formula, symmetry, case, functional, result, experiment
HfWN2, #187, -, DFT (PBE), cell parameter a 2.966 Å; cell length c 5.753 Å; D_calc 14.79 g/cc; average nearest-neighbor distance 2.195 Å; smallest interatomic separation 2.152 Å, -
CdHgSe2, #156, -, DFT (PBE), cell parameter a 4.413 Å; cell length c 7.202 Å; D_calc 6.439 g/cc; average nearest-neighbor distance 2.698 Å; smallest interatomic separation 2.691 Å, -
Td-tungsten diselenide, #31, "Sb_Se (site 4 of 4), 12.5% Sb", PBE+D3(BJ), cell parameter a 3.303 Å; length of lattice vector b 6.076 Å; cell length c 12.36 Å; average nearest-neighbor distance at the 3-coordinate dopant site 2.809 Å; relative variation of the volume per atom 0.657 %, -
CdZn2O3, #156, "Ga_Cd (site 2 of 2), 1 in 6", DFT (PBEsol), cell parameter a 3.294 Å; cell length c 16.49 Å; average nearest-neighbor distance at the 4-coordinate dopant site 1.861 Å; relative variation of the volume per atom -1.959 %, -
anhydrite (calcium sulfate), -, "Y_Ca, 1 in 8", DFT (r2SCAN), cell parameter a 7.021 Å; length of lattice vector b 6.206 Å; cell length c 7.037 Å; average nearest-neighbor distance at the 8-coordinate dopant site 2.486 Å; relative variation of the volume per atom 0.623 %, -
AgInTe2 (silver indium telluride), #122, -, DFT (r2SCAN), cell parameter a 6.519 Å; cell length c 12.84 Å, "a = 6.419, c = 12.58 Å (chalcopyrite)"
CoNi2Si6, P-3m1, "As substituting for Si (next to 3 Co, 1 Ni and 6 Si), 1 in 24", DFT (PBEsol), cell parameter a 3.783 Å; cell length c 9.355 Å; average nearest-neighbor distance at the 10-coordinate dopant site 2.566 Å; relative variation of the volume per atom 1.231 %, -
ScInGa2Se6, #164, -, DFT (r2SCAN), cell parameter a 3.947 Å; cell length c 18.44 Å, -
Hf2P3I3, #6, -, PBE+D3(BJ), cell parameter a 5.791 Å; length of lattice vector b 3.794 Å; cell length c 9.131 Å; D_calc 6.928 g/cc; average nearest-neighbor distance 2.622 Å; β (conventional cell) 97.03 degrees, -
Bi2FeAlO6, #146, "Sn_Bi (site 1 of 2), 1 in 8", DFT (PBEsol), cell parameter a 5.461 Å; cell length c 13.50 Å; average nearest-neighbor distance at the 6-coordinate dopant site 2.171 Å; relative variation of the volume per atom -0.886 %, -
Hf4AlN3, P63/mmc, "Si substituting for Al, 25% Si", DFT (PBE), cell parameter a 3.207 Å; cell length c 24.60 Å; average nearest-neighbor distance at the 12-coordinate dopant site 2.989 Å; relative variation of the volume per atom -0.784 %, -
InAlSb2, #115, -, DFT (LDA), cell parameter a 4.451 Å; cell length c 6.279 Å, -
Hf2GeSiO8, #82, "Zr_Hf (site 2 of 2), 1 in 4", DFT (PBE), cell parameter a 4.825 Å; cell length c 10.59 Å; average nearest-neighbor distance at the 8-coordinate dopant site 2.216 Å; relative variation of the volume per atom 0.503 %, -
B32 LiZn, -, -, DFT (PBE), cell parameter a 6.168 Å; D_calc 4.093 g/cc; average nearest-neighbor distance 2.671 Å; smallest interatomic separation 2.671 Å, a = 6.209 Å (B32 (NaTl type))
ε-titanium monoxide, -, -, DFT (PBEsol), cell parameter a 4.956 Å; cell length c 2.838 Å, "a = 4.994, c = 2.877 Å (single crystal, X-ray diffraction)"
Ti2Si3C5, #160, "N_C (site 3 of 5), 20% N", DFT (PBEsol), cell parameter a 3.142 Å; cell length c 39.01 Å; average nearest-neighbor distance at the 4-coordinate dopant site 1.931 Å; relative variation of the volume per atom -1.879 %, -
HfTiO4 (hafnium titanate), #26, -, DFT (r2SCAN), cell parameter a 3.865 Å; length of lattice vector b 9.296 Å; cell length c 6.155 Å, -
wurtzite AlN, P63mc, "Ge substituting for Al, under +2.4% of biaxial strain in the (0001) plane, 1 in 36", DFT (PBEsol), cell parameter a 3.189 Å; cell length c 4.927 Å; average nearest-neighbor distance at the 4-coordinate dopant site 2.025 Å; relative variation of the volume per atom 0.436 %, -
WGeSi, #129, -, DFT (PBEsol), cell parameter a 3.252 Å; cell length c 8.029 Å, -
InAlN2, #156, under +1.5% of biaxial strain in the (0001) plane (on the ordered crystal's own axes), DFT (PBE), cell parameter a 3.386 Å; cell length c 5.454 Å, -
HfZr, P-6m2, -, DFT (PBEsol), cell parameter a 3.169 Å; cell length c 5.069 Å; D_calc 10.16 g/cc; average nearest-neighbor distance 3.126 Å; smallest interatomic separation 3.126 Å, -
ZrTaB2, #166, "Cl_B, 7.14% Cl", DFT (PBE), cell parameter a 3.369 Å; cell length c 16.55 Å; average nearest-neighbor distance at the 6-coordinate dopant site 2.511 Å; relative variation of the volume per atom 1.794 %, -
HfZrO4 (HZO), #115, -, DFT (LDA), cell parameter a 3.545 Å; cell length c 5.095 Å, -
YIn2N3, #71, -, DFT (PBE), cell parameter a 3.376 Å; length of lattice vector b 4.848 Å; cell length c 9.935 Å; D_calc 7.364 g/cc; average nearest-neighbor distance 2.346 Å; smallest interatomic separation 2.327 Å, -